At the rSCAN level, ordered Sn0.125Si0.875 (#115) (-1.2% biaxial strain in the (001) plane) shows a V/N of 21.3 Å³/atom.

According to r²SCAN, AgCuCdGeSe4 (#82) has a V/N of 24.7 Å³/atom.

At the HSE level, SnCd4Se5 (I-4) shows a V/N of 30.7 Å³/atom.

According to r²SCAN, Pt5In (#189) (+1.6% biaxial strain in the (0001) plane) has a V/N of 16.2 Å³/atom.

According to PET-OMAD-S (machine-learned potential), Au4In7Pd (#215) has a V/N of 22.4 Å³/atom.

At the r²SCAN level, Sr2Ag6AlGa3 (P-6m2) shows a V/N of 20.7 Å³/atom.

At the optB88-vdW level, half-Heusler YPtSb shows a V/N of 24.5 Å³/atom. As measured, it has a volume of 23.05 Å³/atom (diffraction).

At the GGA-PBEsol level, ordered In0.25Ga0.25Al0.5N (#111) (+2.4% biaxial strain in the (110) plane) shows a V/N of 12.2 Å³/atom.

At the GGA-PBEsol level, FrLi3S2 (P-3m1) shows a V/N of 32.2 Å³/atom.

At the HSE level, Ti3Ru2Ga (P4/mmm) shows a V/N of 14.6 Å³/atom.

At the vdW-DF2 level, K2NiF4-type Rb2ZnF4 shows a V/N of 18.1 Å³/atom.

At the SG4 level, Sn3PbTe4 (Pm-3m) shows a V/N of 31.2 Å³/atom.